Computed values

Within DFT (PBEsol), Co2ZrSi2 (I4/mmm, no. 139) is found to have a N(E) within ~0.2 eV of EF of 0.512 states/eV per atom.

SnGe (Imm2) (+1% biaxial strain in the (010) plane) was studied in DFT (r2SCAN), where its lattice parameter along the a axis equals 4.364 Å, its b-axis lattice constant equals 4.310 Å, its lattice constant c equals 31.09 Å, its crystal density equals 5.433 g cm⁻³, its nearest-neighbor distance averaged over all atoms equals 2.632 Å and its shortest Ge–neighbor distance in the first coordination shell equals 2.550 Å.

Within DFT (PBEsol), SrPbHf2O6 (Fm-3m, no. 225) (remark: doubtful) is found to have a hole effective mass (harmonic mean over directions) of 1.450 m_0.

Sr2ZrSnO6 (Fm-3m, no. 225) was studied in DFT (PBE), where its formation energy equals -2.77 eV/atom.

Within DFT (r2SCAN), MgZn3O4 (Cm) is found to have a shortest Zn–neighbor distance in the first coordination shell of 1.970 Å and a longest Zn bond length in the first coordination shell of 1.994 Å.

Within MACE-MPA-0 (machine-learned potential), Cu4Ti3Al (Im-3m, no. 229) is found to have a formation energy of -0.08 eV/atom.

Bi3SbTe6 (R3m, no. 160) (under biaxial strain of -3% in the (0001) plane) was studied in DFT-LDA, where its volume equals 31.8 Å^3/atom.

W6Ag (Fmmm, no. 69) (under biaxial strain of +0.8% in the (100) plane) was studied in DFT (PBEsol), where its longest Ag bond length in the first coordination shell equals 3.283 Å and its out-of-plane strain normal to (100) equals -0.680 %.

beta-HgS (F-43m) (on the lattice of CdS) was studied in optB88-vdW, where its Hill-averaged shear modulus GH equals 9.95 GPa, its Hill Young's modulus EH equals 28.35 GPa, its elastic stiffness coefficient c11 equals 68.98 GPa, its elastic stiffness coefficient c12 equals 59.59 GPa, its elastic stiffness coefficient c44 equals 16.36 GPa and its polycrystalline Poisson's ratio ν (Hill average) equals 0.425. As measured, unstrained HgS (cubic, F-43m) has a C12 of 62.2 GPa and a C44 of 26.4 GPa. As measured, unstrained HgS (β, F-43m) has a C11 of 81.3 GPa (300 K).

In2Al4P3As3 (Cm, no. 8) was studied in DFT-LDA, where its calculated Eg equals 1.39 eV.

YSc2InN4 (P2/m) was studied in GW (G0W0 from PBE), where its calculated Eg equals 1.53 eV.

Ga2PAs (P-4m2) was studied in hybrid DFT (HSE06), where its calculated smallest valence-to-conduction band gap at the same k-point equals 2.091 eV. Experimentally, GaP0.5As0.5 (alloy, F-43m) has a smallest direct gap of 2.04 eV (polycrystal, 1e+17 carriers per cm³, 300 K, electroreflectance).

Within PET-OMat-S+D3(BJ) (machine-learned potential), MnS (Cmc2_1, no. 36) (-1.5% uniaxial deformation along [100]) (remark: doubtful) is found to have an energy relative to the unstrained structure of 0.572 meV/atom and a uniaxial tensile stress (negative in compression) of -0.577 GPa.

TiW (Pm-3m) (+2.4% uniaxial strain along [111]) was studied in DFT (PBEsol), where its N(E) within ~0.2 eV of EF equals 1.629 states/eV per atom, its average Fermi velocity equals 4.527 10⁵ m/s, its energy relative to the unstrained structure equals 4.538 meV/atom and its uniaxial tensile stress (negative in compression) equals 3.727 GPa.

Within DFT (r2SCAN), W3Ge2Si4 (Cm) (+1.5% biaxial strain in the (100) plane) is found to have a longest W bond length in the first coordination shell of 2.742 Å and an out-of-plane strain normal to (100) of -0.476 %.

Within SevenNet-l3i5 (machine-learned potential), NiCoB2 (P2_1/m, no. 11) is found to have a formation energy of -0.33 eV/atom.

Within SevenNet-l3i5 (machine-learned potential), EuSiSb2 (P3m1) (remark: doubtful: it relaxed to a cell whose proportions differ from the given one's by over 8%) is found to have a bulk modulus K of 28 GPa.

Within DFT (PBEsol), PtRuGeSi (Pm, no. 6) is found to have a crystal density of 11.27 g cm⁻³, a nearest-neighbor distance averaged over all atoms of 2.429 Å, a lattice parameter along the a axis of 5.692 Å, a b-axis lattice constant of 3.204 Å, a lattice constant c of 6.413 Å and a cell angle beta (conventional cell) of 90.30 °.

Within PBE0@PBE, In2PI (R3m, no. 160) is found to have a calculated smallest valence-to-conduction band gap at the same k-point of 2.111 eV.

La2AlNiO6 (P4/mmm, no. 123) (under biaxial strain of +1% in the (001) plane, other dimensions fixed) was studied in DFT (PBEsol), where its nearest-neighbor distance averaged over all atoms equals 2.048 Å, its shortest O–neighbor distance in the first coordination shell equals 1.869 Å and its longest O bond length in the first coordination shell equals 1.917 Å.

Within DFT (PBEsol), Zr3VO8 (Pm-3m, no. 221) (under an applied pressure of 8 GPa) is found to have a lattice parameter along the a axis of 4.937 Å, a crystal density of 6.247 g cm⁻³, a nearest-neighbor distance averaged over all atoms of 2.104 Å, a shortest V–neighbor distance in the first coordination shell of 2.086 Å, a longest V bond length in the first coordination shell of 2.086 Å and a (V − V0)/V0 of -2.909 %.

Within DFT-LDA, Ta2Nb2ZrWN6 (P-6, no. 174) (remark: doubtful: it includes the strain energy of another functional's geometry) is found to have a formation energy of -1.44 eV/atom.

ordered Ta0.25Nb0.75N (R-3m, no. 166) (under an applied pressure of 4.5 GPa) was studied in DFT (PBEsol), where its lattice parameter along the a axis equals 3.077 Å, its lattice constant c equals 30.35 Å, its crystal density equals 10.32 g cm⁻³, its nearest-neighbor distance averaged over all atoms equals 2.173 Å, its shortest Ta–neighbor distance in the first coordination shell equals 2.160 Å and its longest Ta bond length in the first coordination shell equals 2.160 Å.

MnBr2 (C2/m, no. 12) was studied in DFT-LDA, where its calculated Eg equals 1.61 eV. As measured, MnBr2 (P-3m1) has a band gap of 5.1 eV (film, 2 layers, 1.7 K, scanning tunnelling spectroscopy).

B2 ScRu (Pm-3m) (+1.5% uniaxial strain along [110]) was studied in SevenNet-l3i5 (machine-learned potential) (remark: without LO-TO splitting), where its highest-frequency Γ mode without LO–TO splitting equals 185 1/cm.

1T-HfS2 (P-3m1) (-1.5% biaxial strain in the (0001) plane) was studied in GW (G0W0 from LDA), where its calculated Eg equals 1.67 eV. Experiment gives unstrained HfS2 (P-3m1) a band gap of 1.9 eV.

Cu2OS (R-3m, no. 166) was studied in DFT (PBE), where its formation energy equals -0.22 eV/atom.

ordered Sr0.5Ca0.5CuS2 (P4/mmm, no. 123) was studied in DFT (PBEsol) (remark: doubtful), where its N(E) within ~0.2 eV of EF equals 0.286 states/eV per atom.

Within PET-OMAD-S+D3(BJ) (machine-learned potential), GaBAs2 (P-4m2, no. 115) (remark: without LO-TO splitting) is found to have a highest-frequency Γ mode without LO–TO splitting of 613 1/cm.

Within DFT (r2SCAN), Si5C3Ge2 (Imm2, no. 44) (under biaxial strain of +2% in the (001) plane) (remark: doubtful) is found to have an energy relative to the unstrained structure of 7.262 meV/atom.

LaAu2Si2 (I4/mmm) (-0.5% biaxial strain in the (001) plane) was studied in DFT (r2SCAN), where its volume equals 19.5 Å^3/atom. As measured, unstrained LaAu2Si2 (I4/mmm) has a volume of 19.15 Å³/atom (diffraction).

Sr2InTaO6 (C2/m) (+3% biaxial strain in the (100) plane, other dimensions held) was studied in DFT (PBE), where its nearest-neighbor distance averaged over all atoms equals 2.156 Å, its shortest Sr–neighbor distance in the first coordination shell equals 2.603 Å and its longest Sr bond length in the first coordination shell equals 2.699 Å.